[r2SCAN] cubic LiTl3F6 (Fm-3m): net magnetic moment μ = 0.0 Bohr magnetons per atom
[r2SCAN+U] MnO (P63/mmc): maximum eigenvalue of the hole effective-mass tensor = 7.84 mₑ, hole density-of-states effective mass = 6.72 mₑ, separation ΔE between the top valence band and the next lower band at the hole band edge = 0.39 eV, smallest separation ΔE_min to the next band for near-edge hole states = 0.08 eV
[r2SCAN+rVV10] KNdTe4 (P4/nbm): cell volume per atom = 35 A^3/atom [experiment: volume 34.78 Å³/atom (diffraction)]
[r2SCAN] hexagonal Cs2Co2O5 (P6_3): cell volume per atom = 23 A^3/atom
[r2SCAN] hexagonal RbRuO3 (P-6m2), nonmagnetic calculation: calculated min. direct gap = 0.09 eV
[r2SCAN+rVV10] orthorhombic Cs5Nb2S4Cl9 (Immm): incompressibility = 19 GPa
[r2SCAN] orthorhombic CaLa2Os (Pnma): cell volume per atom = 31 A^3/atom
[PBE] triclinic ordered BeGe0.6Si0.4N2 (P1): calculated min. direct gap = 3.92 eV